Q: What does r2SCAN+DMFT at 600 K with a fixed double counting, paramagnetic give for the Mg-V-Pd compound MgV2Pd2 (space group I4/mmm, tetragonal) (double counting: fixed, bands: r2scan, kelvin: 600)?
A: The band gap of the paramagnetic state from DMFT is 0.0 eV, the mass renormalisation factor within DMFT is 1.50, the Sommerfeld coefficient γ per formula unit from DMFT is 26.0 mJ/(mol K²), the largest long-lived local moment of the paramagnet along a single axis from dynamical mean-field theory is 0.50 μ_B and the largest DMFT instantaneous local moment m_inst along the spin quantisation axis is 1.94 μ_B.

Q: What does r²SCAN give for scandium cobalt gallium germanide (Sc3Co3GaGe2) (space group P-62m, hexagonal)?
A: The ρ is 6.22 g/cm³, the energy relative to competing phases is 12 meV/atom, the atomization energy per atom is 4.71 eV per atom and the DOS at EF is 0.36 per eV per atom.

Q: What does r²SCAN give for calcium iron tantalum nitride (Ca2Fe2TaN5) (space group P2_1, monoclinic)?
A: The cell volume per atom is 14.0 Å3/atom.

Task: estimate the r²SCAN result for Ti4RuGe (space group C2/m).
Answer: computed electronic band gap 0.00 eV

Q: What does r2SCAN+rVV10 give for K4CdO3 (space group Imm2)?
A: The net magnetic moment μ is 0.00 μB per atom.

Task: estimate the r²SCAN result for Th2TcAuSnTe (space group R3m).
Answer: net magnetic moment μ 0.00 μB per atom

Q: What does r2SCAN+rVV10 give for AlWO5 (space group P4/nmm) (remark: the magnetic order is undecided)?
A: The maximum local magnetic moment is 0.22 μ_B, the magnetization is 0.13 T, the modulus of the electron spin polarization P(EF) is 99 % and the energetic preference for ferromagnetism over the lowest-lying alternative ordering is 2 meV per magnetic atom.

Q: What does r2SCAN+U give for cobalt aluminum oxide (CoAlO3) (space group C2/m, monoclinic)?
A: The net magnetic moment μ is 0.00 μB per atom.

Task: estimate the r²SCAN result for yttrium magnesium gallium oxide (YMgGaO4) (space group P-1, triclinic).
Answer: cell volume per atom 12.2 Å3/atom

Q: What does HSE give for Sc5AsP3 (space group Cm)?
A: The computed electronic band gap is 0.00 eV.

Task: estimate the r²SCAN result for calcium platinum gallium oxide (CaPtGa2O5) (space group Pccn, orthorhombic).
Answer: cell volume per atom 12.1 Å3/atom

Q: What does r2SCAN+rVV10 give for the (100) surface of Zn2GaAlSb2Se2 (space group P21)?
A: The ionization potential (IP) is 5.14 eV.

Task: estimate the r²SCAN result for Zr4Sb2O13 (space group P1).
Answer: ρ 6.01 g/cm³, energy relative to competing phases 33 meV/atom and atomization energy per atom 6.26 eV per atom

Q: What does r²SCAN give for molybdenum silver silicide (MoAgSi2) (space group P4mm, tetragonal) (remark: the magnetic order is undecided)?
A: The net magnetic moment μ is 0.06 μB per atom.

Q: What does HSE give for AgHg6InSi4O4F24 (space group P1, triclinic)?
A: The bandgap calculated with spin–orbit coupling (SOC) is 1.81 eV.

Task: estimate the r²SCAN result for silver ruthenium oxide (Ag4RuO5) (space group P-1, triclinic).
Answer: maximum local magnetic moment 1.27 μ_B, magnetization 0.00 T and energetic preference for ferromagnetism over the lowest-lying alternative ordering -77 meV per magnetic atom

Task: estimate the r2SCAN+rVV10 result for platinum tin oxide (PtSn3O5) (space group P2_1/c, monoclinic).
Answer: computed electronic band gap 0.00 eV

Q: What does the learned potential PET-MAD, at its own relaxed structure and not DFT's give for rutile HfO2?
A: The mean atomic volume of the MLFF-optimized structure is 12.53 Å3/atom, the E_f (MLIP energies, MLIP-relaxed geometries) is -3.768 eV per atom and the ML-potential decomposition energy (negative if stable, all structures relaxed with the same potential) is 42 meV/atom.
Experiment gives HfO2 (P21/c) a volume of 11.53 Å³/atom (diffraction). Experiment gives HfO2 (phase not stated) a formation enthalpy of -1094 kJ/mol.

Task: estimate the r²SCAN result for indium tungsten nitride (InW2N5) (space group P3, trigonal).
Answer: cell volume per atom 18.7 Å3/atom

Q: What does r2SCAN+rVV10 give for the Pa-Sn compound PaSn (space group Immm, orthorhombic)?
A: The shear modulus is 33 GPa and the Young modulus is 85 GPa.

Q: What does r²SCAN give for the Fe-Pd compound Fe5Pd (space group F-43m, cubic)?
A: The net magnetic moment μ is 2.40 μB per atom.

Q: What does r²SCAN give for the (10-11) surface plane of lithium bismuth osmium oxide (LiBi2OsO6) (space group R3, rhombohedral) (remark: may be polar)?
A: The surface energy per unit area is 0.66 J/m².

Task: estimate the r²SCAN result for the Fe-Al compound Fe7Al8 (space group C222_1, orthorhombic).
Answer: cell volume per atom 13.3 Å3/atom

Task: estimate the r²SCAN result for fcc Ni (treated as non-magnetic).
Answer: cell volume per atom 10.4 Å3/atom
Measurements on Ni (Fm-3m) find a volume of 10.94 Å³/atom (diffraction).